{"formula": "magnesium lanthanum oxide (MgLa2O4)", "sg": "Cmce", "case": "(110) surface plane, 5.0-Å-thick slab", "xc": "HSE", "IP [eV]": 5.2}
{"formula": "ordered CdSe0.5Te0.5", "sg": "P4/nmm", "case": "gallium at the cadmium position (next to 1 Se and 5 Te), x_Ga = 6.25%", "xc": "LDA", "density of states within about 0.4 eV of the Fermi energy [states/eV per atom]": 0.274}
{"formula": "La-Hf-Co compound LaHfCo10", "sg": "Pmmm", "case": "neutral cobalt vacancy (site 3 of 5), periodic cell with 24 atoms", "xc": "PBEsol+DMFT", "largest persistent d-electron local moment in the paramagnet [μB]": 0.958, "highest instantaneous on-site magnetic moment of the d electrons [μB]": 1.670}
{"formula": "TiNb", "case": "(110) film, about 14 Å thick", "xc": "GGA-PBEsol", "E_vac − E_F [eV]": 4.6}
{"formula": "W-Ir compound WIr3", "case": "(100) slab, ~9 Å thick ({0001} of the parent hexagonal lattice), outermost Ir replaced by Co", "xc": "r²SCAN", "E_vac − E_F [eV]": 4.6}
{"formula": "scandium germanide (ScGe3)", "sg": "Cmcm", "case": "neutral germanium-on-scandium antisite defect, Ge-rich case, periodic cell with 32 atoms", "xc": "LDA", "remark": "doubtful: it includes the strain energy of another functional's geometry", "formation enthalpy [eV]": 2.0}
{"formula": "ordered MoSSe0.75Te0.25", "sg": "Cm", "xc": "PBEsol0", "computed width of the largest electronic gap close to E_F [eV]": 1.736, "computed HOMO-LUMO gap [eV]": 1.736}
{"formula": "KCO2H", "sg": "Cmcm", "case": "(100) surface plane, 8.8-Å-thick slab", "xc": "HISS", "EA [eV]": 1.7}
{"formula": "ordered AgBr0.5I0.5", "sg": "P6_3mc", "case": "nanosheet, 1-layer slab", "xc": "r2SCAN+D3(BJ)", "remark": "doubtful", "EA [eV]": 4.2}
{"formula": "β-MoB2", "case": "tin at the molybdenum position, 1-in-8 replacement", "xc": "HSE", "substitution energy E_sub [eV]": 5.5}
{"formula": "La-Ir-Pt-Ga compound La2IrPt3Ga4", "sg": "C222", "case": "indium at the gallium position (site 3 of 3), 1-in-12 replacement", "xc": "rMS-RPBEl", "remark": "doubtful: it includes the strain energy of another functional's geometry", "substitution energy E_sub [eV]": 1.1}
{"formula": "Ag1 Br4 Cs1 Cu1 Li1", "sg": "C2", "xc": "HSE", "mean Cu–neighbor distance (3 nearest neighbors) [Å]": 2.465, "mean Ag–neighbor distance (3 nearest neighbors) [Å]": 2.626}
{"formula": "strontium copper gallium silicide (SrCuGaSi2)", "sg": "I-4m2", "xc": "HSE", "remark": "doubtful: it includes the strain energy of another functional's geometry", "formation energy [eV per atom]": -0.3}
{"formula": "W-Cr compound W3Cr2", "sg": "P4/mmm", "case": "(101) surface plane, 11.9-Å-thick slab", "xc": "HSEsol", "density of states within about 0.2 eV of the Fermi energy [states/eV per atom]": 0.430, "degree of spin polarisation around E_F [%]": 0.57, "highest spin magnetic moment among all atomic sites [μB]": 3.518}
{"formula": "Y-Ni-Zn compound YNiZn3", "sg": "P2_1/m", "case": "(010) surface plane, 4.0-Å-thick slab", "xc": "HSE", "density of states within about 0.2 eV of the Fermi energy [states/eV per atom]": 0.426}
{"formula": "Cr-Co-Zn compound CrCo2Zn2", "sg": "I4/mmm", "case": "manganese at the chromium position, 1-in-5 replacement", "xc": "r²SCAN", "density of states within about 0.4 eV of the Fermi energy [states/eV per atom]": 0.677}
{"formula": "titanium vanadium tungsten nitride (TiV2WN2)", "sg": "Imm2", "case": "(100) surface plane, 3.9-Å-thick slab", "xc": "HSE", "density of states within about 0.2 eV of the Fermi energy [states/eV per atom]": 0.329}
{"formula": "niobium molybdenum germanide (Nb4MoGe3)", "sg": "I4/mcm", "case": "(101) surface plane, 6.8-Å-thick slab", "xc": "GGA-PBEsol", "density of states within about 0.2 eV of the Fermi energy [states/eV per atom]": 0.693}
{"formula": "inverse Heusler Fe2CoSi", "xc": "GGA-PBEsol", "magnetic moment per atom [μ_B/atom]": 1.2, "expt.": "saturation moment per atom 1.22 μB (polycrystal, 5 K, SQUID magnetometry at 5 T)"}
{"formula": "Y-Pt-Ag compound Y3PtAg2", "sg": "P4/mmm", "xc": "GGA-PBEsol", "density of states within about 0.4 eV of the Fermi energy [states/eV per atom]": 0.726}
{"formula": "Ti-Ni compound Ti2Ni", "sg": "Fd-3m", "xc": "HSEsol", "density of states within about 0.4 eV of the Fermi energy [states/eV per atom]": 0.538}
{"formula": "Pt1 S4 Se2 Ta2", "case": "chlorine at the selenium position in a sheet, 1-in-10 replacement", "xc": "HSE", "remark": "doubtful", "E_vac − E_F [eV]": 5.3}
{"formula": "Nb2VWC3", "sg": "R3m", "case": "neutral Nb interstitial, 28-atom cell", "xc": "GGA-PBEsol", "remark": "doubtful: a label or description may not fit the structure that was computed", "density of states within about 0.4 eV of the Fermi energy [states/eV per atom]": 0.459}
{"formula": "bismuth indium selenide (BiInSe3)", "sg": "Pnma", "xc": "HSE12s", "computed direct band gap [eV]": 2.131}